Simulation summary

When LuAu2 intermetallic (I4/mmm) is calculated with OFR2, the volume per atom is 19.4 Å3/atom.

We ran revPBE+D3 on FeB-type LaSi (Pnma) and found that its volume per atom is 24.4 Å3/atom. Experimentally, LaSi (Pnma) has a volume of 25.16 Å³/atom (diffraction).

When RhSn2 intermetallic (I4/mcm) is calculated with r²SCAN0, the volume per atom is 19.1 Å3/atom. Experimentally, it has a volume of 19.25 Å³/atom (diffraction).

We ran r²SCAN-L on zinc-blende ZnS and found that its volume per atom is 19.7 Å3/atom. Experimentally, ZnS (F-43m) has a volume of 19.78 Å³/atom (diffraction).

We ran r²SCAN0 on molybdenum iodide (MoI2) (Cmce) and found that its volume per atom is 37.6 Å3/atom. As measured, it has a volume of 34.64 Å³/atom (diffraction).

We ran r²SCAN+D3 on Nb2Rb3AsSe11 (Cc) and found that its volume per atom is 29.1 Å3/atom. Experiment gives Nb2Rb3AsSe11 (Cc) a volume of 29.12 Å³/atom (diffraction).

We ran DFT (PBE) on kesterite-type SnZnCu2S4 and found that its volume per atom is 20.4 Å3/atom. Experiment gives SnZnCu2S4 (I-4) a volume of 20.02 Å³/atom (293 K, diffraction).

We ran DFT (PBEsol) on Ba2RbP5O15 (Pc) and found that its volume per atom is 15.0 Å3/atom. When it is measured, the volume is 14.94 Å³/atom (173 K, diffraction).

When zinc-blende HgTe is calculated with BLYP, the volume per atom is 39.9 Å3/atom. In the lab, it shows a volume of 34.01 Å³/atom (diffraction).

We ran DFT (PBE) on Tl2SeO4 (Pnma) (remark: it relaxed far from the starting structure) and found that its volume per atom is 21.5 Å3/atom. Experiment gives it a volume of 18.91 Å³/atom (diffraction).

When cubic Gd2O3 is calculated with B3LYP, the volume per atom is 16.2 Å3/atom. As measured, it has a volume of 15.70 Å³/atom (diffraction).

When spinel Co2ZnO4 is calculated with B3LYP, the volume per atom is 9.6 Å3/atom.

We ran DFT (PBEsol) on Ba2SmInTe5 (Cmc21) and found that its volume per atom is 35.3 Å3/atom. In the lab, it shows a volume of 35.76 Å³/atom (153 K, diffraction).

We ran DFT-LDA on chalcopyrite InCuTe2 and found that its volume per atom is 28.6 Å3/atom. When it is measured, the volume is 29.33 Å³/atom (diffraction).

We ran BLYP on monazite-type SrSeO4 and found that its volume per atom is 15.8 Å3/atom. Experiment gives it a volume of 14.52 Å³/atom (diffraction).

We ran r²SCAN+D3 on Ni2TiIn (Fm-3m) and found that its volume per atom is 13.7 Å3/atom.

When lawrencite (FeCl2) (R-3m) is calculated with PBE0, the volume per atom is 25.0 Å3/atom. In experiments on it, the volume is 21.91 Å³/atom (diffraction).

When rock-salt GeTe is calculated with PBE0, the volume per atom is 26.4 Å3/atom. When GeTe (Fm-3m) is measured, the volume is 27.27 Å³/atom (diffraction).

When Bi4Ge3O12 (I-43d) is calculated with MS2, the volume per atom is 15.3 Å3/atom. In experiments on it, the volume is 15.34 Å³/atom (diffraction).

When KTP-type RbTiO5P is calculated with optB86b-vdW, the volume per atom is 14.0 Å3/atom. In the lab, it shows a volume of 14.00 Å³/atom (diffraction).

We ran OFR2 on Rh2VSn intermetallic (I4/mmm) and found that its volume per atom is 14.9 Å3/atom. When Rh2VSn (I4/mmm) is measured, the volume is 15.04 Å³/atom (diffraction).

We ran DFT-LDA on SrO2H2 (Pnma) and found that its volume per atom is 10.6 Å3/atom.

When cesium silver telluride (CsAg5Te3) (P4_2/mnm) is calculated with optB88-vdW, the volume per atom is 27.8 Å3/atom. Experimentally, CsAg5Te3 (P42/mnm) has a volume of 27.51 Å³/atom (diffraction).

We ran PBE0 on σ-AlTa2 (P4_2/mnm) and found that its volume per atom is 17.0 Å3/atom.